Calculations on the sodium ozonide (0 1 0) surface (Imm2) (16.2-Å-thick slab) with PBEsol yield a density of electronic states g(E) within roughly 0.2 eV on either side of the Fermi level of 0.365 states/eV per atom.

With BEEF-vdW, we obtain for Al₂CoRh (P4/mmm) a formation energy per atom of -0.82 eV atom⁻¹.

Calculations on the Al₅RhRu₄ (1 0 1) surface (P4/m) (10.8-Å-thick slab) with PBEsol yield a density of electronic states g(E) within roughly 0.2 eV on either side of the Fermi level of 0.841 states/eV per atom.

With r²SCAN, we obtain for Co₈Mn₃Si₅ (Pm-3m) a density of electronic states g(E) within roughly 0.4 eV on either side of the Fermi level of 0.228 states/eV per atom, a near-E_F spin polarization of 88.26 % and a maximum site-projected spin moment of 3.272 Bohr magnetons.

Calculations on VNbTa₂O₁₀ (Pm) with HSE06 yield an atomic volume of 16.9 A^3/atom.

With r2SCAN+D3(BJ), we obtain for the cubic GaV₄Se₈ (0 0 1) surface (15.1-Å-thick slab) a WF of 5.00 eV.

Calculations on a substitutional vanadium impurity at the Ti site in CuTi₃ (Pm-3m) (1/24 substitution) with PBEsol yield a density of electronic states g(E) within roughly 0.4 eV on either side of the Fermi level of 1.435 states/eV per atom.

With PBEsol, we obtain for plutonium monosilicide (Pnma) a net spin moment of 2.87 Bohr magnetons per atom. When PuSi (Pnma) is measured, the saturation moment per atom is 0.165 μB (saturation magnetisation).

With MACE-MPA-0 (machine-learned potential), we obtain for a substitutional Ir impurity at the Sr site (Ir_{Sr}) in cubic perovskite strontium titanium trioxide (1/8 substitution) (remark: doubtful: the cell's symmetry or starting geometry may have kept it from a lower structure) an energy of substitution of 11.02 eV.

Calculations on a neutral O-site vacancy (V_{O}) (site 1 of 4) in AlSeO₄F (P-1) (pure-element reservoirs, 28-atom supercell) with r2SCAN+D3(BJ) yield a formation enthalpy of 1.23 eV.

With PBEsol, we obtain for Er substituting for Ru in CsCl-type TiRu (1 in 16) (remark: doubtful: the run may have ended in a false, metastable or unconverged electronic or spin state) a density of electronic states g(E) within roughly 0.4 eV on either side of the Fermi level of 0.683 states/eV per atom, a near-E_F spin polarization of -28.56 %, a net spin magnetisation per cell of 2.635 Bohr magnetons and a maximum site-projected spin moment of 2.513 Bohr magnetons.

Calculations on a neutral Cu-site vacancy (V_{Cu}) in Al₃Cu₂NiHf₂Sc (Amm2) (simulation box of 36 atoms) with HSE06 yield a density of electronic states g(E) within roughly 0.4 eV on either side of the Fermi level of 0.440 states/eV per atom.